First-principles data

tungsten(IV) telluride, free-standing 2D crystal, +0.8% in-plane biaxial strain by PBEsol => electron affinity χ 3.67 eV
wurtzite AlP (space group P63mc), +2% uniaxial strain along [11-20] by PET-OMat-S (machine-learned potential) => mean atomic volume 21.1 Å³/atom
Ge₁₅Si (space group No. 6), -1.5% [010] uniaxial strain by PBEsol => computed energy gap 0.00 eV
β-cristobalite silicon(IV) oxide (space group No. 227), under 4.5 GPa by MS2 (remark: doubtful) => directionally averaged hole effective mass (harmonic mean) 1.549 m_0
Al₂InP₃ (space group No. 119), using the InAl₂As₃ cell parameters by LDA => elastic modulus C33 87.16 GPa, elastic modulus C44 49.05 GPa
TaSi₂C₃ (space group No. 156) by optB88-vdW => electronic density of states near the Fermi level (within about 0.2 eV) 0.321 states/eV per atom
ZnBeSe₂ (space group No. 156) by PBEsol => lowest zone-center optical phonon frequency (negative if imaginary) 71.45 cm^-1, one-third of the trace of the high-frequency dielectric tensor 6.604, long-wavelength refractive index n_∞ averaged over polarisation directions 2.570, signed birefringence (n_ε − n_ω) 0.067
ZnPt₃O₆ (space group No. 65) by PBEsol (remark: doubtful) => CBM effective mass 1.40 m_0
ZnMgO₂ (space group No. 156), P3m1 atomic arrangement with 33% mixed pairs by LAK (remark: doubtful: it includes the strain energy of another functional's geometry) => formation energy per atom -2.37 eV atom⁻¹
TaScCa₂O₆ (space group No. 123) by r²SCAN+D3(BJ) (remark: doubtful) => directionally averaged hole effective mass (harmonic mean) 0.747 m_0
Al₃PAsSb (space group No. 156) by PBEsol+D3 => v_t (polycrystal) 3.205 km/s, Debye temperature Θ_D from the average sound velocity 368.2 K
hexagonal trisodium antimonide (space group No. 194), +2.4% (112̄0) biaxial strain by SevenNet-l3i5 (machine-learned potential) => mean atomic volume 30.8 Å³/atom; vs expt.: unstrained Na3Sb (P63/mmc): volume 29.48 Å³/atom (diffraction)